DFT results

Within MACE-MPA-0 (machine-learned potential), CuGaW$_{2}$O$_{8}$ in P2 (-4.5% biaxial strain in the (001) plane) is found to have a volume per atom of 10.9 Å³ per atom. L12 Fe$_{3}$Ga (-1.5% biaxial strain in the (001) plane) was studied in MACE-MPA-0 (machine-learned potential), where its energy difference ΔE with respect to the unstrained lattice equals 1.551 meV/atom and its average in-plane stress (σ$_{xx}$ + σ$_{yy}$)/2 (tensile > 0) equals -1.494 GPa. Within r²SCAN, K$_{4}$AgAuP$_{2}$ in C2/m (C2/m order with 33% unlike pairs) (remark: doubtful: it includes the strain energy of another functional's geometry) is found to have an energy relative to the C2/m ordering with 100% unlike pairs of 1.385 meV/atom. BeCo$_{3}$O$_{4}$ in I$\bar{4}$2m was studied in GGA-PBEsol (remark: not the ground state), where its formation energy equals -1.19 eV per atom. rhombohedral BaTiO$_{3}$ in R3m (+1.5% biaxial strain in the (0001) plane) was studied in GGA-PBEsol, where its lattice strain perpendicular to the (0001) planes equals -0.448 %. ScNiO$_{3}$ in P4mm (at 3 GPa) was studied in GGA-PBEsol, where its cell parameter a equals 3.559 Å, its unit cell dimension c equals 4.020 Å, its density equals 4.946 g/cc, its average nearest-neighbor distance equals 1.895 Å, its shortest center-to-vertex distance in the O coordination polyhedron equals 1.809 Å and its first-shell O bond distance (max.) equals 1.903 Å. In experiments on unstrained SnS2 (P-3m1), the highest zone-centre phonon is 339 cm⁻¹ (single crystal, room-temperature far-infrared reflectivity). 2H-SnS$_{2}$ in P$\bar{3}$m1 (+3% biaxial strain in the (0001) plane) was studied in PBE+D3(BJ) (remark: without LO-TO splitting), where its highest-frequency Γ mode without LO–TO splitting equals 311 cm⁻¹. ScInGa$_{2}$O$_{6}$ in P$\bar{3}$m1 (-3% biaxial strain in the (10-10) plane) was studied in GGA-PBE, where its energy difference ΔE with respect to the unstrained lattice equals 17.70 meV/atom and its average in-plane stress (σ$_{xx}$ + σ$_{yy}$)/2 (tensile > 0) equals -8.236 GPa.